First-principles data

1. SnGeSb2Te5 (R3m), -2.4% biaxial strain in the (0001) plane: r2SCAN+rVV10 volume 31.0 Å³/atom
2. 3C-carborundum (#216): PW91 volume 10.7 Å³/atom [measured: volume = 10.35 Å³/atom (diffraction)]
3. L12 TiZn3: RPBE single-crystal elastic constant C44 70.19 GPa, ν (Hill average) 0.305, isotropic aggregate VP 4.730 km/s, transverse elastic wave velocity in the polycrystal 2.503 km/s, elastic-constant Debye temperature TD 333.7 K
4. NbNi4 (I4/m): GGA-PBEsol (remark: without LO-TO splitting) highest-frequency Γ mode without LO–TO splitting 247 1/cm
5. Lu2Ni12As7 (#174): GGA-PBE net spin moment 0.00 μB/atom
6. InScAl2N4 (#156), -1% biaxial strain in the (10-10) plane: rVV10 volume 12.9 Å³/atom
7. Hf3SiNb2N6 (#164): r²SCAN mass per unit volume 10.73 g/cm3, mean distance to the closest neighbouring atom 2.141 Å, lattice constant a 3.096 Å, length of lattice vector c 15.54 Å, average Si-site bond length (6 nearest neighbors) 2.049 Å
8. WPtS4 (#12), at 3 GPa: PBE+D3(BJ) volume 18.0 Å³/atom
9. cubic perovskite yttrium monoaluminate: GGA-PBE enthalpy of formation -3.17 eV per atom [measured: YAlO3 (perovskite, Pnma): formation enthalpy = -1813.4 kJ/mol (298 K)]
10. Ag2InSn (#156), +2% biaxial strain in the (0001) plane: GGA-PBEsol (remark: doubtful) density of states N(E) averaged over approximately EF ± 0.2 eV 0.345 states/eV per atom
11. Sn2ScTaO6 (#123): GGA-PBE (remark: doubtful) harmonic mean of the directional hole effective masses 0.415 m₀
12. SnSi4C5 (#156), -3% uniaxial strain along [1-100], other dimensions held: optB88-vdW electron effective mass m* 0.38 m₀